Formula & Symmetry & Case & Functional & Remark & Result & experimental value \\
\hline
alpha-GaN & - & - & HSE06+D3 & - & formation energy -0.66 eV/atom & formation enthalpy = -37.7 kcal/mol (standard heat of formation extracted from N2 equilibrium pressure curve, equilibrium N2 pressure) \\
TiCo$_2$Si & Fm$\bar{3}$m & - & MS2 & - & magnetic moment 0.50 μB/atom & saturation moment per atom = 0.49 μB (L2_1) \\
shandite Sn$_2$Co$_3$S$_2$ & - & - & optB86b-vdW & - & longitudinal speed of sound 5.13 km/s; transverse speed of sound 2.89 km/s; Debye temperature 384 K & - \\
Sc$_2$Cu$_2$Sr$_3$O$_5$S$_2$ & I4/mmm & - & r²SCANh & - & theoretical least direct gap 3.02 eV & band gap = 3.1 eV \\
CsNO$_3$ & P3$_1$ & - & PBE & - & lattice constant a 11.205 Å; lattice constant c 7.926 Å & a = 10.902, c = 7.74 Å (diffraction) \\
HfRh & Pm-3m & - & HSEsol & - & lattice constant a 3.230 Å & a = 3.227 Å (CsCl type, X-ray diffraction) \\
C49 ZrSi$_2$ & - & - & revPBE & - & lattice constant a 3.717 Å; lattice constant b 14.870 Å; lattice constant c 3.692 Å & a = 3.697, b = 14.74, c = 3.666 Å (powder, Debye-Scherrer X-ray diffraction, on the paper's own axes) \\
C15 LuRh2 & Fd-3m & - & MACE-MPA-0 (a learned potential that was trained on PBE), at its own relaxed structure and not DFT's & - & volume 17.6 Å³/atom & volume = 17.04 Å³/atom (diffraction) \\
orthorhombic perovskite GaNdO$_3$ & - & - & revPBE+D3 & the highest polar mode's & TO phonon at Γ 574 cm⁻¹ & - \\
WOCl$_4$ & I4 & - & revTPSS & it relaxed far from the starting structure; without LO-TO splitting & highest zone-center phonon 810 cm-1 & - \\
Ru3Sn7 & Im-3m & - & vdW-DF3-opt2 & - & formation energy -0.19 eV/atom & - \\
Be4Si2O7(OH)2 & Cmc21 & - & PBE+D3 & - & volume 8.8 Å³/atom & volume = 8.94 Å³/atom (diffraction) \\
ZrSiS & P4/nmm & - & B3LYP & without LO-TO splitting & highest zone-center phonon 336 cm-1 & highest zone-centre phonon = 347 cm⁻¹ (tetragonal PbFCl-type, single crystal, 300 K, Raman spectroscopy) \\
SrO$_2$ & I4/mmm & - & B3LYP & - & theoretical least direct gap 5.11 eV & - \\
V$_2$GeC & P6$_3$/mmc & - & r²SCAN+D3 & - & bulk modulus 206 GPa & bulk modulus = 165 GPa (MAX phase) \\
TiCu$_3$LiS$_4$ & P$\bar{4}$3m & - & HSEsol & - & theoretical least direct gap 3.07 eV & - \\
GdSi & Pnma & - & PET-OMATPES (a learned potential that was trained on r²SCAN), at its own relaxed structure and not DFT's & - & formation energy -0.85 eV/atom & - \\
bcc W & - & - & r²SCAN+rVV10 & - & volume 15.8 Å³/atom & volume = 15.85 Å³/atom (diffraction) \\
δ-Y$_2$S$_3$ & - & geometry: r2SCAN & LC-ωPBE & - & theoretical least direct gap 7.20 eV & band gap = 2.58 eV (monoclinic) \\
olivine-type MgLiPO$_4$ & - & - & HSE06+D3 & - & theoretical least direct gap 7.84 eV & - \\
NaI & Fm-3m & - & PBEsol & - & static dielectric constant 7.4 & static permittivity = 7.28 (293 K) \\
tetragonal KN$_3$ & I4/mcm & - & LDA & - & volume 14.7 Å³/atom & volume = 16.62 Å³/atom (diffraction) \\
hexagonal ReB2 & P63/mmc & - & r2SCAN & - & isotropic shear modulus 291 GPa; isotropic Young's modulus 686 GPa; isotropic Poisson's ratio 0.177; elastic constant C11 674 GPa; elastic constant C12 159 GPa; elastic constant C13 126 GPa & shear modulus = 276 GPa (polycrystal, 300 K, resonant ultrasound spectroscopy), Young's modulus = 661 GPa (hexagonal ReB2 type, 295 K, resonant ultrasound spectroscopy), Poisson's ratio = 0.163 (polycrystal, 300 K, resonant ultrasound spectroscopy), C11 = 674 GPa (hexagonal ReB2 type, 295 K, resonant ultrasound spectroscopy), C12 = 192 GPa (hexagonal ReB2 type, 295 K, resonant ultrasound spectroscopy), C13 = 185 GPa (295 K, resonant ultrasound spectroscopy) \\
ErPdBi & F-43m & - & LDA & - & lattice constant a 6.515 Å & a = 6.595 Å (300 K, powder X-ray diffraction) \\